DFT results

The (001) facet of cesium triiodide (CsI3) (Pnma) (thickness t = 15.1 Å) was studied in DFT-PBE, where its computed bandgap energy equals 1.86 eV. Experimentally, bulk CsI3 (Pnma) has a band gap of 1.79 eV (single crystal).
The (11-20) surface of GeSiCSn (P3m1) (7.5 Å film) was studied in rev-vdW-DF2 (remark: doubtful: it includes the strain energy of another functional's geometry), where its surface energy per unit area equals 0.94 J/m2.
Within DFT-r2SCAN, Cd substituting for Al in RuCuAl4 (I422) (25% Cd) (remark: doubtful: the cells may differ in a second way, such as a distortion that only some of them made, so their differences needn't come from the stated change) is found to have a density of states N(E) averaged over approximately EF ± 0.4 eV of 0.395 states/eV per atom.
ilmenite-type lithium metaarsenate was studied in DFT-r2SCAN, where its computed max. energy gap near EF equals 4.543 eV and its computed occupied-unoccupied gap equals 4.543 eV.
MoW6 (C2/m) was studied in DFT-PBEsol, where its lattice constant a equals 18.09 Å, its b lattice parameter equals 4.447 Å, its length of lattice vector c equals 2.736 Å, its mass density equals 18.18 g/cm³, its mean distance to the closest neighbouring atom equals 2.724 Å and its conventional-cell β equals 95.83 degrees.
Within PET-OMAD-S+D3(BJ) (machine-learned potential), the (11-20) facet of ZnMgSe2 (R3m) (thickness t = 4.1 Å) is found to have a surface energy per unit area of 0.58 J/m2.
Within DFT (LDA), a nanosheet of WSeTe (P6_3mc) (1-layer-thick film) is found to have a computed direct gap Eg,dir of 1.405 eV.
Within DFT-PBE, the (11-20) facet of TaTiSi2 (P-6m2) (thickness t = 4.4 Å) is found to have an E_vac − EF of 3.20 eV.
Within DFT (LDA), hexagonal InSc3 (remark: doubtful) is found to have a density of states N(E) averaged over approximately EF ± 0.4 eV of 1.425 states/eV per atom.
A nanosheet of NbSSe (P3m1) (N = 2 layers) was studied in DFT-PBE (remark: doubtful), where its E_vac − EF equals 4.91 eV.
Within SevenNet-0 (machine-learned potential), a neutral O vacancy (site 6 of 6) in HfZr3O8 (Pmm2) (24-atom cell, from the pure elements) is found to have an E_f of 6.25 eV.
The (001) facet of barium carbonate (BaCO3) (Pnma) (thickness t = 17.8 Å) was studied in PBE+D3, where its electron affinity equals 0.44 eV.
A neutral vacancy on the Mg sublattice (VMg) (site 3 of 7) in InMg10As (Amm2) (36-atom supercell, elemental reference states) was studied in MACE-MPA-0 (machine-learned potential), where its E_f equals 0.42 eV.
Within RPBE, the (010) surface of Ga2Al2P3As (Cm) (9.8 Å film) is found to have an electron affinity of 3.84 eV.
cadmium titanate (CdTiO3) (R3c) was studied in DFT-r2SCAN, where its cell volume per atom equals 11.3 A^3/atom. In the lab, CdTiO3 (Pna21) shows a volume of 11.03 Å³/atom (diffraction).
The (110) facet of MoGeSi (I4mm) (thickness t = 4.6 Å) was studied in DFT-PBE, where its E_vac − EF equals 4.21 eV.